{"formula": "BaSrZr2O6", "sg": "P4/mmm", "case": "at 6 GPa", "xc": "DFT-PBE", "computed electronic band gap [eV]": 3.28}
{"formula": "In3GaSe4", "sg": "P3m1", "case": "+2% biaxial strain in the (10-10) plane, other dimensions held", "xc": "PBE+D3(BJ)", "computed minimum direct band gap [eV]": 0.252}
{"formula": "ordered W0.75Mo0.25S1.75Se0.25", "sg": "No. 156", "case": "-1% uniaxial deformation along [1-100]", "xc": "MACE-MPA-0+D3(BJ) (machine-learned potential)", "volume per atom [Å³ per atom]": 18.1}
{"formula": "scheelite-type hafnium silicate", "xc": "DFT-PBE", "computed electronic band gap [eV]": 4.88, "experimental value": "HfSiO4 (amorphous): band gap 6.0 eV"}
{"formula": "BaMn2SnO6", "sg": "P4/mmm", "case": "at 6 GPa", "xc": "DFT (LDA)", "net magnetization [μB/atom]": 0.57}
{"formula": "yttrium niobate", "sg": "No. 115", "xc": "GW (G0W0@PBE)", "computed electronic band gap [eV]": 2.77, "experimental value": "YNbO4 (C2/c): optical gap 4.4 eV (luminescence excitation spectrum)"}
{"formula": "In2CuAuO4", "sg": "No. 12", "case": "-2.4% uniaxial deformation along [100]", "xc": "DFT-PBEsol", "unit cell dimension a [angstrom]": 11.80, "lattice parameter b [angstrom]": 3.345, "length of lattice vector c [angstrom]": 5.756, "density [g/cm^3]": 8.155, "avg. NN distance r_NN [angstrom]": 1.980, "smallest first-neighbour distance of indium [angstrom]": 2.174}
{"formula": "Sc3InN4", "sg": "Pmmm", "case": "+4.5% shear strain between [100] and [010]", "xc": "DFT-PBEsol", "computed electronic band gap [eV]": 0.54}
{"formula": "SnCuO2", "sg": "Pm", "xc": "RPBE", "DOS within ~0.4 eV of E_F [states/eV per atom]": 0.381}
{"formula": "Mn2SrAs2", "sg": "No. 164", "xc": "DFT-PBEsol", "remark": "not the ground state", "net magnetization [μB/atom]": 0.98}
{"formula": "Ni6CoFe7", "sg": "No. 123", "case": "+2.4% uniaxial deformation along [001]", "xc": "DFT-PBEsol", "net magnetization [μB/atom]": 1.58}
{"formula": "Al7P2As5", "sg": "No. 160", "case": "(0001) plane strained biaxially by +1%, remaining dimensions unchanged", "xc": "DFT (LDA)", "direction-averaged hole mass m_h (harmonic mean) [m_e]": 0.246}
{"formula": "WSnO5", "sg": "No. 9", "case": "-1% uniaxial deformation along [010]", "xc": "DFT-r2SCAN", "energy difference ΔE with respect to the unstrained lattice [meV per atom]": 0.616, "applied uniaxial stress (σ > 0 for tension) [GPa]": -1.378}
{"formula": "Cu2O", "sg": "Pn-3m", "case": "+4.5% shear strain between [001] and [110]", "xc": "r2SCAN+D4", "CBM effective mass [m_e]": 0.93, "experimental value": "unstrained Cu2O (cuprite, Pn-3m): electron mass 0.99 m_e (polaron mass, before polaron correction)"}
{"formula": "ordered Hg0.5Mg0.5S", "sg": "No. 123", "xc": "PBE+D3(BJ)", "DOS within ~0.2 eV of E_F [states/eV per atom]": 0.206, "average Fermi velocity [10⁵ m/s]": 5.681}
{"formula": "pyrite-type HInO2", "xc": "LAK", "computed minimum direct band gap [eV]": 2.531, "experimental value": "HInO2 (Pmn21): optical gap 3.7 eV (at an unstated temperature, by diffuse reflectance, on a powder)"}
{"formula": "NiPdGeSi", "sg": "No. 26", "case": "+1.2% uniaxial deformation along [100]", "xc": "DFT-PBE", "computed electronic band gap [eV]": 0.00}
{"formula": "wurtzite aluminum arsenide", "sg": "No. 186", "case": "sheared by +3% between the [0001] and [11-20] axes", "xc": "DFT (LDA)", "total (electronic + ionic) dielectric constant": 11.5, "experimental value": "unstrained AlAs (F-43m): static permittivity 10.06 (300 K)"}
{"formula": "In4PSb2As", "sg": "Pm", "xc": "MACE-MPA-0 (machine-learned potential)", "volume per atom [Å³ per atom]": 31.8}
{"formula": "ditantalum silicide", "sg": "No. 140", "xc": "DFT (LDA)", "remark": "without LO-TO splitting", "highest-frequency Γ mode without LO–TO splitting [cm⁻¹]": 441}
{"formula": "tetragonal hafnia", "case": "+1.5% equibiaxial strain in (001)", "xc": "PET-OMAD-S (machine-learned potential)", "energy difference ΔE with respect to the unstrained lattice [meV per atom]": 8.418, "average in-plane stress (σ_xx + σ_yy)/2 (tensile > 0) [GPa]": 8.150}
{"formula": "ordered Sc0.6In0.4N", "sg": "No. 139", "xc": "r2SCAN+D3(BJ)", "volume per atom [Å³ per atom]": 11.8}
{"formula": "silica", "sg": "No. 46", "case": "(001) plane strained biaxially by +2%, remaining dimensions unchanged", "xc": "DFT-PBEsol", "energy difference ΔE with respect to the unstrained lattice [meV per atom]": 4.776, "average in-plane stress (σ_xx + σ_yy)/2 (tensile > 0) [GPa]": 2.494}
{"formula": "iridium oxide", "sg": "No. 136", "case": "-1.5% uniaxial deformation along [001]", "xc": "DFT-PBEsol", "mean transverse strain ε_trans [%]": 0.552}
{"formula": "WHfO4", "sg": "No. 47", "xc": "DFT-PBEsol", "volume per atom [Å³ per atom]": 11.8}
{"formula": "ordered Si0.5Ge0.5", "sg": "No. 119", "xc": "DFT-PBE", "volume per atom [Å³ per atom]": 17.4}
{"formula": "AgF2H", "sg": "No. 166", "xc": "DFT-PBE", "single-crystal elastic constant C33 [GPa]": 57.36, "single-crystal elastic constant C44 [GPa]": 4.03, "Hill-averaged Poisson ratio": 0.435, "polycrystalline longitudinal sound velocity [km s⁻¹]": 3.269, "transverse sound velocity v_t of the polycrystalline aggregate [km s⁻¹]": 1.107, "Θ_D (elastic) [K]": 152.1}
{"formula": "Al2Zn2Rb", "sg": "No. 139", "xc": "DFT (LDA)", "ΔH_f [eV atom⁻¹]": 0.15}
{"formula": "Nb2TiTaO8", "sg": "Pmmm", "xc": "DFT-PBE", "remark": "doubtful: it includes the strain energy of another functional's geometry", "ΔH_f [eV atom⁻¹]": -2.83}
{"formula": "AgAu2", "sg": "Cmcm", "case": "-0.5% biaxial strain in the (001) plane", "xc": "PET-MAD-S 1.6 (machine-learned potential)", "volume per atom [Å³ per atom]": 17.6}
{"formula": "W2Ti3Si3", "sg": "No. 193", "xc": "MACE-MPA-0 (machine-learned potential)", "ΔH_f [eV atom⁻¹]": -0.59}
{"formula": "sodium lanthanum titanate", "sg": "No. 38", "case": "sheared by +3.6% between the [010] and [001] axes", "xc": "MACE-MPA-0 (machine-learned potential)", "energy difference ΔE with respect to the unstrained lattice [meV per atom]": 2.785, "shearing stress (τ) [GPa]": 2.278}